First-principles data

* C7H7ClO4 (P-1), at 0.5 GPa: mBJ (remark: doubtful) average electron effective mass 8.42 m_e
* HfZr2S4Se2 (P-3m1): MACE-MPA-0+D3(BJ) (machine-learned potential) Hill shear modulus 22.91 GPa, polycrystalline Young's modulus (Hill) 58.79 GPa, C11 138.2 GPa, C12 28.58 GPa, C13 14.41 GPa, C33 56.41 GPa
* tetragonal Tl$_2$MnSiTe$_4$ (I$\bar{4}$2m): SevenNet-l3i5 (machine-learned potential) Debye temperature Θ$_D$ from the average sound velocity 117.8 K
* Cd6Se5Te (P-3m1): PET-OMAD-S (machine-learned potential) Hill shear modulus 27.51 GPa, polycrystalline Young's modulus (Hill) 72.04 GPa, C11 96.84 GPa, C12 41.54 GPa, C13 49.14 GPa, C33 92.69 GPa
* HfZrRuCo (F-43m): MACE-MPA-0 (machine-learned potential) E$_f$ -0.50 eV/atom
* LiSe2 (Pa-3): DFT (LDA) mean atomic volume 19.6 Å3/atom
* rhombohedral tungsten hexachloride (R$\bar{3}$): r2SCAN+D3(BJ) calculated E$_g$ 1.90 eV
* rock salt titanium carbide, -1% uniaxial strain along [110]: DFT-r2SCAN mean atomic volume 10.1 Å3/atom [experiment: unstrained TiC (Fm-3m): volume 10.13 Å³/atom (diffraction)]
* monoclinic HfTaSi$_3$C$_5$ (Cm), on the lattice of TaTiSi3C5: DFT-PBEsol electronic DOS in a window of about ±0.2 eV centered on the Fermi energy 0.209 states/eV per atom
* monoclinic Cu$_2$CdSiS$_2$Se$_2$ (C2): DFT-HSE06 calculated E$_g$ 1.89 eV
* trigonal Sn$_2$In$_2$Te$_5$ (P$\bar{3}$m1), P-3m1 order with 0% unlike pairs: rMS-RPBEl (remark: doubtful: it includes the strain energy of another functional's geometry) E$_f$ -0.25 eV/atom
* monoclinic Cd$_4$S$_3$Te (C2/m): DFT-PBEsol electronic DOS in a window of about ±0.2 eV centered on the Fermi energy 0.123 states/eV per atom
* trigonal Cs$_2$LiCrH$_6$ (P$\bar{3}$m1): DFT-PBEsol v$_L$ (polycrystal) 3.007 km s⁻¹, polycrystalline transverse sound velocity 1.719 km s⁻¹, Debye temperature Θ$_D$ from the average sound velocity 224.4 K
* tetragonal AgGa$_4$AlSe$_8$ (P$\bar{4}$2m), on the lattice of AgIn4AlSe8: DFT-r2SCAN B$_0$ 22 GPa
* tetragonal Zn$_2$SeS (P$\bar{4}$m2): PBEsol+U+D4 calculated minimum vertical band gap 1.753 eV
* Cd3HgZn4Se8 (R3m): DFT-r2SCAN E$_f$ -0.70 eV/atom